Computed values

Q: What does DFT-r2SCAN give for ordered Hg0.125Zn0.875Te (P3m1, No. 156)?
A: The conduction-band effective mass is 0.10 m_e.

Q: What does DFT-r2SCAN give for MgCd2Be2Te5 (I-4m2, No. 119)?
A: The volume per atom is 29.5 Å³ per atom.

In the lab, Si3N4 (P63/m) shows a volume of 10.39 Å³/atom (150 K, diffraction).
Q: What does MS1 give for β-Si3N4 (P63/m)?
A: The volume per atom is 10.5 Å³ per atom.

Task: estimate the r2SCAN+rVV10 result for Al8As7N (F-43m, No. 216) (remark: doubtful: it includes the strain energy of another functional's geometry).
Answer: ΔH_mix relative to AlAs (F-43m) and AlN (F-43m) 162.0 meV atom⁻¹

Q: What does PET-MAD-S 1.6 (machine-learned potential) give for RuPt2AgAl2 (P-4m2, No. 115)?
A: The compression modulus is 145 GPa.

Q: What does DFT-PBEsol give for Sr4PoS3 (Pm-3m, No. 221)?
A: The low-frequency dielectric constant is 16.2.

Task: estimate the r2SCAN+rVV10 result for SnMgSe2 (P63mc, No. 186).
Answer: minimum optical phonon frequency ω_min at the Γ point (imaginary modes negative) 22.37 cm^-1

Task: estimate the DFT-HSE06 result for HfPd2Ag (I4/mmm, No. 139) (lattice fixed to that of HfPd2Cu).
Answer: electronic density of states near the Fermi level (within about 0.2 eV) 0.278 states/eV per atom and mean Fermi speed 7.074 10⁵ m/s

Task: estimate the vdW-DF3-opt1 result for Ti3Mo5 (Im-3m).
Answer: electronic density of states near the Fermi level (within about 0.2 eV) 1.303 states/eV per atom

In the lab, unstrained CdS (P63mc) shows an electron mobility of 0.034 m²/(V s) (300 K, pure).
Q: What does PBEsol on HSE06 bands+SOC give for rock-salt CdS (Fm-3m) (+1% uniaxial strain along [111]) (remark: doubtful)?
A: The spherically averaged electron mobility μn (300 K) is 191.9 cm2/V·s, the μn (∥ stress, 300 K) is 193.6 cm2/V·s and the mean electron mobility transverse to the applied stress at 300 K is 191.1 cm2/V·s.

Task: estimate the HISS+SOC result for wolframite-type gallium niobate.
Answer: calculated bandgap 5.49 eV

Task: estimate the DFT-r2SCAN result for KInH2F4 (I422, No. 97).
Answer: heat of formation -2.05 eV per atom

Task: estimate the PET-OMat-S (machine-learned potential) result for ZnGaSnBi2Sb (Imm2, No. 44).
Answer: highest Γ-point phonon frequency of the simulation cell 184.0 cm^-1 and ΔH_mix relative to ZnGaSnSb3 (Imm2) and ZnGaSnBi3 (Imm2) -2.755 meV atom⁻¹

Task: estimate the vdW-DF3-opt1 result for KInP2S6 (Imm2, No. 44) (remark: doubtful).
Answer: orientationally averaged effective hole mass (harmonic average) 0.827 m_e

Task: estimate the r2SCAN+D3(BJ) result for ordered Zr0.5Ti0.5S3 (Pm, No. 6).
Answer: volume per atom 19.7 Å³ per atom

Measurements on Sn (Fd-3m) find a volume of 34.19 Å³/atom (diffraction).
Q: What does DFT (LDA) give for α-tin?
A: The volume per atom is 33.7 Å³ per atom.

Q: What does PET-OMat-S (machine-learned potential) give for ScCu2Al (Fm-3m)?
A: The minimum optical phonon frequency ω_min at the Γ point (imaginary modes negative) is 119.0 cm^-1.

Task: estimate the DFT-r2SCAN result for Y2InTaO7 (Ama2, No. 40).
Answer: minimum optical phonon frequency ω_min at the Γ point (imaginary modes negative) 58.35 cm^-1, ε∞ (isotropic average) 4.376 and directionally averaged long-wavelength refractive index 2.092

Q: What does rVV10 give for Hf3SeS4Te (P1, No. 1)?
A: The orientationally averaged effective hole mass (harmonic average) is 0.423 m_e, the isotropic shear modulus μ (Hill approximation) is 21.34 GPa, the modulus of elasticity (Hill average) is 52.71 GPa, the highest Γ-point phonon frequency of the simulation cell is 301.2 cm^-1, the ΔH_mix relative to Hf3Se5Te (R3) and Hf3S5Te (R3) is 0.262 meV atom⁻¹ and the Poisson's ratio νH in the Hill approximation is 0.235.

Task: estimate the DFT-r2SCAN result for AgSeO3 (P21/m, No. 11) (remark: doubtful).
Answer: orientationally averaged effective hole mass (harmonic average) 3.352 m_e

Q: What does DFT-HSE06 give for BaHBrCl (Pm, No. 6) (at 2 GPa)?
A: The calculated bandgap is 6.39 eV.

Q: What does DFT-r2SCAN give for CdBe2S2Se (Imm2, No. 44)?
A: The minimum optical phonon frequency ω_min at the Γ point (imaginary modes negative) is 86.16 cm^-1, the ε∞ (isotropic average) is 5.573 and the directionally averaged long-wavelength refractive index is 2.361.

Task: estimate the DFT-HSE06 result for ScCoNi2B2 (Cccm, No. 66).
Answer: volume per atom 10.1 Å³ per atom

Q: What does SevenNet-0 (machine-learned potential) give for Ca2AlTaO6 (Fm-3m, No. 225)?
A: The minimum optical phonon frequency ω_min at the Γ point (imaginary modes negative) is -189.7 cm^-1.